DFT results

tetragonal BaYZn [P4/mmm] by OFR2 (remark: doubtful: it includes the strain energy of another functional's geometry) => formation energy -0.1 eV per atom
monoclinic BaAs2Sb [C2/m] by r²SCAN => bulk modulus 35 GPa
In4PSb3 [P3m1] by SevenNet-0 (machine-learned potential) (remark: without LO-TO splitting) => highest zone-center phonon 283 cm⁻¹
trigonal B4P2AsSb [P3m1] by WC => lowest optical phonon at the zone centre (negative if imaginary) 89.22 cm⁻¹
rhombohedral SrZrN2 [R-3m] by GGA-PBEsol (remark: without LO-TO splitting) => highest zone-center phonon 587 cm⁻¹
orthorhombic Ti3B4 [Immm] by HSE => density of states within about 0.2 eV of the Fermi level 0.224 states/eV per atom
trigonal Mg6Cu2Pd [P-3m1] by rMS-RPBEl => density of states within about 0.2 eV of the Fermi level 0.311 states/eV per atom
orthorhombic Zr4CN [Cmmm] by PET-OMAD-S (machine-learned potential) (remark: without LO-TO splitting) => highest zone-center phonon 590 cm⁻¹
tetragonal RhPdZnAl [P4mm], uniaxial strain ε = +1.5% along [110] by rVV10 => density of states within about 0.2 eV of the Fermi level 0.322 states/eV per atom, mean Fermi velocity 5.762 10⁵ m/s, energy relative to the unstrained cell 1.758 meV/atom, uniaxial stress, positive in tension 2.763 GPa
tetragonal Pt3Cu [I4/mmm] by r²SCAN => volume 14 Å³ per atom
wolframite InTaO4 [P2/c], +0.5% uniaxial strain along [010] by HSE => calculated smallest direct gap 5.542 eV
orthorhombic ZrRuRhZn [Pmmm] by r²SCAN => formation energy -0.6 eV per atom
MnP-type rhodium monoarsenide by DFT-LDA => density of states within about 0.4 eV of the Fermi level 0.466 states/eV per atom
HfGe [Pnma] by r²SCAN => lattice constant a 6.956 Å, lattice constant b 3.921 Å, lattice constant c 5.326 Å, density 11.48 g/cm³, mean distance to the nearest neighbour 2.683 Å, mean distance from Ge to its 9 nearest neighbours 2.769 Å; vs experiment: a = 7.066 Å (polycrystal, powder X-ray diffraction, on the paper's own axes)
In2Ga2AlAs5 [I-4m2] by HSE => formation energy -0.4 eV per atom
orthorhombic B4AlSb3As2 [Imm2], uniaxial strain ε = +2.25% along [001] by GGA-PBEsol => volume 18 Å³ per atom
tetragonal CdSnZn2Te4 [I-4] by r²SCAN (remark: without LO-TO splitting) => highest zone-center phonon 171 cm⁻¹
tetragonal Ir4PdAuZn6 [I4/mmm], uniaxial strain ε = +2% along [001] by r2SCAN+SOC => volume 14 Å³ per atom
NbAgCo4 [F-43m], on the lattice of NbAgCu4 by HSEsol => magnetic moment 1.0 μB per atom
tetragonal Cs2SrMgI2Br4 [I4/mmm], at the lattice parameters of Cs2CaMgI2Br4 by r²SCAN (remark: without LO-TO splitting) => highest zone-center phonon 252 cm⁻¹
tetragonal SiGe3O8 [P-4], -2.4% (001) biaxial strain by r2SCAN50 => volume 15 Å³ per atom
Co2RhNi3Cd6 [Immm] by LDA (VWN) => density of states within about 0.4 eV of the Fermi level 1.167 states/eV per atom, largest spin moment on one atom 0.001 μB
cubic La3SnO [Pm-3m] by HSE => volume 26 Å³ per atom
monoclinic ZrTiPSe2 [P2/m] by HSE06+D3(BJ) => bulk modulus 67 GPa